When aluminum tungsten oxide (Al6WO12) in R-3 is calculated with r2SCAN, the a-axis lattice thermal conductivity at 300 K (r2SCAN, phonon BTE) is 14.86 W m⁻¹ K⁻¹, the lattice thermal conductivity along the b axis at 300 K (BTE, r2SCAN) is 14.86 W m⁻¹ K⁻¹, the c-axis κ_lat at 300 K from first-principles Boltzmann transport (r²SCAN) is 13.12 W m⁻¹ K⁻¹, the phonon mean free path at 50% cumulative lattice thermal conductivity at 300 K (BTE, r2SCAN) is 70.8 nm, the mean κ_lat at 300 K with no phonon–isotope scattering (r2SCAN phonon BTE) is 14.36 W m⁻¹ K⁻¹ and the relative weight of four-phonon processes in the scattering of heat-conducting phonons at 300 K (r2SCAN Boltzmann transport) is 1.9 %.
When ordered Mg0.75Cd0.25Se in P-43m is calculated with r2SCAN+rVV10, the a-axis lattice thermal conductivity at 300 K (r2SCAN, phonon BTE) is 8.50 W m⁻¹ K⁻¹, the lattice thermal conductivity along the b axis at 300 K (BTE, r2SCAN) is 8.50 W m⁻¹ K⁻¹, the c-axis κ_lat at 300 K from first-principles Boltzmann transport (r²SCAN) is 8.50 W m⁻¹ K⁻¹, the phonon mean free path at 50% cumulative lattice thermal conductivity at 300 K (BTE, r2SCAN) is 92.7 nm, the mean κ_lat at 300 K with no phonon–isotope scattering (r2SCAN phonon BTE) is 8.86 W m⁻¹ K⁻¹ and the r2SCAN+rVV10 four-phonon scattering fraction for heat-carrying modes at 300 K is 17 %.
When ordered WSe0.5S1.5 in P-6m2 is calculated with r2SCAN+D4, the a-axis lattice thermal conductivity at 300 K (r2SCAN, phonon BTE) is 150.36 W m⁻¹ K⁻¹, the lattice thermal conductivity along the b axis at 300 K (BTE, r2SCAN) is 150.36 W m⁻¹ K⁻¹, the c-axis κ_lat at 300 K from first-principles Boltzmann transport (r²SCAN) is 1.13 W m⁻¹ K⁻¹, the relative weight of four-phonon processes in the scattering of heat-conducting phonons at 300 K (r2SCAN Boltzmann transport) is 4.0 %, the phonon mean free path at 50% cumulative lattice thermal conductivity at 300 K (BTE, r2SCAN) is 321.3 nm and the mean κ_lat at 300 K with no phonon–isotope scattering (r2SCAN phonon BTE) is 129.98 W m⁻¹ K⁻¹.
When lanthanum yttrium oxide (La3YO6) in R-3 is calculated with r2SCAN, the a-axis lattice thermal conductivity at 300 K (r2SCAN, phonon BTE) is 7.62 W m⁻¹ K⁻¹, the lattice thermal conductivity along the b axis at 300 K (BTE, r2SCAN) is 7.62 W m⁻¹ K⁻¹, the c-axis κ_lat at 300 K from first-principles Boltzmann transport (r²SCAN) is 6.59 W m⁻¹ K⁻¹, the phonon mean free path at 50% cumulative lattice thermal conductivity at 300 K (BTE, r2SCAN) is 92.8 nm, the mean κ_lat at 300 K with no phonon–isotope scattering (r2SCAN phonon BTE) is 7.28 W m⁻¹ K⁻¹ and the relative weight of four-phonon processes in the scattering of heat-conducting phonons at 300 K (r2SCAN Boltzmann transport) is 3.0 %.
We ran r2SCAN+rVV10 on ErSCl in Pmmn and found that its a-axis lattice thermal conductivity at 300 K (r2SCAN, phonon BTE) is 8.56 W m⁻¹ K⁻¹, its lattice thermal conductivity along the b axis at 300 K (BTE, r2SCAN) is 7.15 W m⁻¹ K⁻¹, its c-axis κ_lat at 300 K from first-principles Boltzmann transport (r²SCAN) is 0.91 W m⁻¹ K⁻¹, its phonon mean free path at 50% cumulative lattice thermal conductivity at 300 K (BTE, r2SCAN) is 34.7 nm, its mean κ_lat at 300 K with no phonon–isotope scattering (r2SCAN phonon BTE) is 5.62 W m⁻¹ K⁻¹ and its relative weight of four-phonon processes in the scattering of heat-conducting phonons at 300 K (r2SCAN Boltzmann transport) is 19.0 %.
When ZnBeGe2N4 in I-4 is calculated with r2SCAN, the a-axis lattice thermal conductivity at 300 K (r2SCAN, phonon BTE) is 47.41 W m⁻¹ K⁻¹, the lattice thermal conductivity along the b axis at 300 K (BTE, r2SCAN) is 47.41 W m⁻¹ K⁻¹, the c-axis κ_lat at 300 K from first-principles Boltzmann transport (r²SCAN) is 57.75 W m⁻¹ K⁻¹, the phonon mean free path at 50% cumulative lattice thermal conductivity at 300 K (BTE, r2SCAN) is 203.5 nm, the mean κ_lat at 300 K with no phonon–isotope scattering (r2SCAN phonon BTE) is 60.06 W m⁻¹ K⁻¹ and the relative weight of four-phonon processes in the scattering of heat-conducting phonons at 300 K (r2SCAN Boltzmann transport) is 2.2 %.
We ran r2SCAN on zircon-type HfSiO4 and found that its a-axis lattice thermal conductivity at 300 K (r2SCAN, phonon BTE) is 19.36 W m⁻¹ K⁻¹, its lattice thermal conductivity along the b axis at 300 K (BTE, r2SCAN) is 19.36 W m⁻¹ K⁻¹, its c-axis κ_lat at 300 K from first-principles Boltzmann transport (r²SCAN) is 22.27 W m⁻¹ K⁻¹, its phonon mean free path at 50% cumulative lattice thermal conductivity at 300 K (BTE, r2SCAN) is 88.7 nm, its mean κ_lat at 300 K with no phonon–isotope scattering (r2SCAN phonon BTE) is 20.47 W m⁻¹ K⁻¹ and its relative weight of four-phonon processes in the scattering of heat-conducting phonons at 300 K (r2SCAN Boltzmann transport) is 3.0 %. Measurements on it find a thermal conductivity of 13.3 W/(m K) (polycrystal, 97.6% dense, 303 K, laser flash and hot disk) and a thermal conductivity of 11 W/(m K) (polycrystal, 295 K).
We ran r2SCAN+rVV10 on Hf(TeO3)2 in P21/c and found that its a-axis lattice thermal conductivity at 300 K (r2SCAN, phonon BTE) is 1.96 W m⁻¹ K⁻¹, its lattice thermal conductivity along the b axis at 300 K (BTE, r2SCAN) is 1.89 W m⁻¹ K⁻¹, its c-axis κ_lat at 300 K from first-principles Boltzmann transport (r²SCAN) is 1.48 W m⁻¹ K⁻¹, its phonon mean free path at 50% cumulative lattice thermal conductivity at 300 K (BTE, r2SCAN) is 20.6 nm, its mean κ_lat at 300 K with no phonon–isotope scattering (r2SCAN phonon BTE) is 1.79 W m⁻¹ K⁻¹ and its relative weight of four-phonon processes in the scattering of heat-conducting phonons at 300 K (r2SCAN Boltzmann transport) is 11.0 %.